DFT results

Formula & Space group & System & Functional & Remark & Result & measured \\
\hline
MnFeSe2 & P-3m1 & -0.8% uniaxial strain along [0001] & PET-OMat-S (machine-learned potential) & - & energy relative to the unstrained cell 0.484 meV/atom; uniaxial stress, positive in tension -1.195 GPa & - \\
cubic RbCdCl3 & Pm-3m & - & PW91 & - & volume 29.4 Å³/atom & RbCdCl3 (Pnma): volume 26.90 Å³/atom (diffraction) \\
trigonal GaAlN$_{2}$ & P3m1, No. 156 & - & GW (G₀W₀@PBEsol) & - & calculated smallest direct gap 4.319 eV & - \\
TaNb2N3 & Amm2 & -0.75% uniaxial strain along [100] & DFT-PBEsol & - & volume 10.6 Å³/atom & - \\
RuFeBr$_{6}$ & - & free-standing 2D crystal, +0.8% in-plane biaxial strain & DFT-PBEsol & doubtful & magnetic moment 0.47 μB/atom & - \\
tetragonal TiWPtAl & P4mm, No. 99 & - & SevenNet-l3i5 (machine-learned potential) & without LO-TO splitting & highest zone-center phonon 327 cm-1 & - \\
cubic Sn$_{3}$N$_{4}$ & I$\bar{4}$3d, No. 220 & under 20 GPa pressure & DFT-PBEsol & - & density 8.764 g/cm³; mean distance to the nearest neighbour 2.072 Å; shortest distance from Sn to another atom 2.072 Å & Sn3N4 (γ, spinel, Fd-3m) at ambient pressure: density 7.42 g/cm³ \\
cubic Cs$_{2}$HfCl$_{6}$ & Fm$\bar{3}$m, No. 225 & - & DFT (r2SCAN) & - & calculated band gap 4.68 eV & optical gap 5.6 eV (powder, photoluminescence excitation maximum of the intrinsic 375 nm emission) \\
rhombohedral Hf$_{2}$Ti$_{2}$CN$_{3}$ & R3m, No. 160 & (0001) plane strained biaxially by +2%, remaining dimensions unchanged & AM05 & - & density of states within about 0.2 eV of the Fermi level 0.390 states/eV per atom & - \\
trigonal TiMoCN & P3m1, No. 156 & - & DFT (r2SCAN) & - & density of states within about 0.2 eV of the Fermi level 0.475 states/eV per atom; mean Fermi velocity 3.204 10⁵ m/s & - \\
Ni3Sn4 & C2/m & +1.6% biaxial strain in the (010) plane & PET-OMAD-S (machine-learned potential) & - & volume 17.7 Å³/atom & unstrained Ni3Sn4 (C2/m): volume 17.86 Å³/atom (diffraction) \\
tetragonal HfTiO$_{4}$ & P$\bar{4}$2$_{1}$m, No. 113 & sheared by +4.5% between the [100] and [001] axes & SevenNet-l3i5 (machine-learned potential) & - & energy relative to the unstrained cell 7.157 meV/atom; shear stress 4.367 GPa & - \\